crystal & space group & system & functional & remark & calculated VBM–CBM gap [eV] & observed \\
\hline
Ti8Sn & I4/mmm & - & SOGGA & - & 0.00 & - \\
orthorhombic PbCd2STe2 & Imm2, orthorhombic & - & evGW0@r²SCAN & - & 1.73 & - \\
tetragonal KAlSe2 & I-42d, tetragonal & - & evGW@r²SCAN & - & 4.94 & - \\
trigonal BaSn2Te3 & P-3m1, trigonal & +2.4% uniaxial deformation along [0001] & PBE0 & - & 1.39 & - \\
orthorhombic NbNiPd & Pmmn, orthorhombic & - & hybrid DFT (HSE06) & - & 0.00 & - \\
orthorhombic RbTe & Pbam, orthorhombic & - & DFT-LDA & - & 0.78 & - \\
Gd6UO12 & R-3 & - & DFT (r2SCAN) & - & 1.75 & - \\
tetragonal Mg5Zr4 & I4/mmm, tetragonal & +2% equibiaxial strain in (110), other strain components zero & DFT (r2SCAN) & - & 0.00 & - \\
rhombohedral perovskite BiAlO3 & - & - & GW (G₀W₀@HSE06) & doubtful: the step to a band edge, which was taken from another method's bands, may not hold here & 4.36 & - \\
monoclinic C8H8N2O2 & C2/c, monoclinic & external pressure of 1.5 GPa & HSE06+D3(BJ) & - & 3.47 & - \\
YMnFeGe2 & I-4m2 & - & PBEsol+DMFT & - & 0.00 & - \\
Föppl-structure LiO & - & - & hybrid DFT (HSE06) & - & 4.62 & optical gap = 3.0 eV (powder, 295 K, UV/Vis diffuse reflectance) \\
rhombohedral AgCl3 & R-3m, rhombohedral & - & AM05 & - & 0.59 & - \\
In3GaAs2Sb2 & Fmm2 & -0.75% biaxial strain in the (001) plane & mBJ & - & 0.32 & - \\
orthorhombic SrSnO3 & Imma, orthorhombic & +2% equibiaxial strain in (100), other strain components zero & mBJ & - & 2.97 & unstrained SrSnO3 (perovskite, Pnma): optical gap = 4.06 eV \\
cubic Ga2O3 & Ia-3, cubic & - & hybrid DFT (HSE06) & - & 4.26 & Ga2O3 (monoclinic, C2/m): band gap = 4.9 eV \\
MgCdCo2O4 & Cmmm & - & hybrid DFT (HSE06) & doubtful & 2.57 & - \\
trigonal ordered Sn2PbS0.5Te2.5 & P3m1, trigonal & +3% strain along the [11-20] axis, no transverse cell relaxation & DFT (PBEsol) & doubtful: the gap is so narrow that the bands may be crossed or inverted & 0.14 & - \\
monoclinic ordered Hf0.5Zr0.5S1.25Se0.75 & Pm, monoclinic & applied [100]–[010] shear of +4.5% & rev-vdW-DF2 & - & 0.26 & - \\
monoclinic C4H10Cl2N6O4Zn & P2_1/c, monoclinic & external pressure of 2 GPa & hybrid DFT (HSE06) & - & 6.10 & - \\
tetragonal Ta2In & I4/mmm, tetragonal & - & hybrid DFT (HSE06) & - & 0.00 & - \\
C15 NbCo2 & - & +3% uniaxial deformation along [001] & DFT (r2SCAN) & - & 0.00 & unstrained NbCo2 (MgCu2 type, Fd-3m): band gap = 0 eV (a metal, no gap) \\
tetragonal ordered MgSn0.5Si0.5N2 & I-4, tetragonal & -3% (001) biaxial strain & GW (G₀W₀@r²SCAN) & - & 3.89 & - \\
YGe2 & I41/amd & -1% biaxial strain in the (001) plane & BLYP & - & 0.00 & unstrained YGe2 (Cc (tetragonal), I41/amd): band gap = 0 eV (a metal, no gap) \\